crystal  symmetry  case  observed  functional  remark  highest optical phonon frequency at Γ [cm^-1]
Li$_{3}$YSc$_{2}$S$_{3}$Te$_{3}$  P31m, #157  -0.8% biaxial strain in the (10-10) plane  -  DFT (PBEsol)  without LO-TO splitting  401
Ir$_{2}$PdGa$_{3}$  P4/mmm, #123  -  -  r2SCAN meta-GGA  without LO-TO splitting  245
Co2RhAl3  Cmmm  -  -  DFT (PBEsol)  without LO-TO splitting  388
Ba2LaNbO6  I4/m  -0.8% uniaxial strain along [100]  -  PET-OMAD-S (machine-learned potential)  without LO-TO splitting  737
Y2CuZn  P4/mmm  -  -  MACE-MPA-0 (machine-learned potential)  without LO-TO splitting  136
ZrV$_{5}$O$_{3}$  P31m, #157  on the lattice of ZrAg5O3  -  PET-OMat-S (machine-learned potential)  without LO-TO splitting  342
TaWNbRu  F$\bar{4}$3m, #216  -  -  PET-OMAD-S (machine-learned potential)  without LO-TO splitting  246
pyrochlore Lu$_{2}$V$_{2}$O$_{7}$  Fd$\bar{3}$m, #227  at 3 GPa  -  DFT (PBEsol)  without LO-TO splitting  667
TiRu$_{2}$CN$_{2}$  Cm, #8  -  -  DFT (PBEsol)  without LO-TO splitting  632
LiGaS$_{2}$  I$\bar{4}$2d, #122  -  -  DFT (PBEsol)  without LO-TO splitting  383
ordered Cd$_{0.2}$Hg$_{0.4}$Zn$_{0.4}$Se  I$\bar{4}$m2, #119  -  -  PET-OMAD-S (machine-learned potential)  without LO-TO splitting  213
EuOH  R$\bar{3}$m, #166  -  -  r2SCAN meta-GGA  without LO-TO splitting  928
Zr$_{2}$RuSi$_{2}$  Immm, #71  -  -  DFT (PBEsol)  without LO-TO splitting  445
ordered Hf$_{0.75}$Ti$_{0.25}$Se$_{1.25}$Te$_{0.75}$  P3m1, #156  at 2 GPa  -  rVV10  without LO-TO splitting  268
Mg$_{2}$NiAl$_{3}$  P6$_{3}$/mmc, #194  -  -  EAM (force field)  without LO-TO splitting  369
TiGaSi  Cmcm  -0.8% uniaxial strain along [010]  -  r2SCAN meta-GGA  without LO-TO splitting  401
ordered Ca$_{2}$NCl$_{0.5}$I$_{0.5}$  R$\bar{3}$m, #166  +2.4% biaxial strain in the (11-20) plane, other dimensions held  -  r2SCAN meta-GGA  without LO-TO splitting  475
ordered Mg$_{0.4}$Cd$_{0.6}$Se$_{0.2}$Te$_{0.8}$  R3m, #160  -  -  r2SCAN meta-GGA  without LO-TO splitting  301
HfZr$_{4}$Au  P4/mmm, #123  -  -  PET-OMAD-S (machine-learned potential)  without LO-TO splitting  181
monoclinic As3Cu2PY2Zn2  No. 8  -  -  DFT (PBEsol)  without LO-TO splitting  296
LiO  P42/mnm  +1.6% uniaxial strain along [100], other dimensions held  unstrained LiO (P63/mmc): highest zone-centre phonon 790 cm⁻¹ (powder, Raman)  r2SCAN meta-GGA  without LO-TO splitting  873
W$_{2}$VSi$_{2}$  P4/mbm, #127  -  -  SevenNet-0 (machine-learned potential)  without LO-TO splitting  442
Ga3NAs2  I-4m2  -  -  DFT (PBEsol)  without LO-TO splitting  436
AgHg2InSe4  I-42m  -3% biaxial strain in the (001) plane  -  PET-MAD-S 1.6 (machine-learned potential)  without LO-TO splitting  199
Sr$_{3}$Ca$_{3}$SnS$_{8}$  R$\bar{3}$m, #166  -1.5% uniaxial strain along [11-20]  -  r2SCAN meta-GGA  without LO-TO splitting  277
Bi$_{2}$O$_{2}$Se  I4/mmm, #139  +1.5% uniaxial strain along [001]  -  r2SCAN meta-GGA  without LO-TO splitting  435
Sc3CuAl3Si2  P-62m  -  -  DFT (PBEsol)  without LO-TO splitting  357
MgZrCo$_{4}$  F$\bar{4}$3m, #216  -  -  DFT (PBEsol)  without LO-TO splitting  344
HgIn4P4S  R3m  -  -  r2SCAN meta-GGA  without LO-TO splitting  337
BaNi3O4  Cmmm  -  -  MACE-MPA-0 (machine-learned potential)  doubtful: it relaxed to a cell whose proportions differ from the given one's by over 8%; without LO-TO splitting  368
TaVNi6  Cmmm  +1% uniaxial strain along [100]  -  r2SCAN meta-GGA  without LO-TO splitting  279
SrHOI  P6$_{3}$mc, #186  -  -  SevenNet-0 (machine-learned potential)  without LO-TO splitting  3627